{"formula": "Al1 Li2 Pd1", "sg": "F4̄3m", "xc": "GGA-PBEsol", "V/N [Å³/atom]": 13.8, "measured": "volume 13.72 Å³/atom (diffraction)"}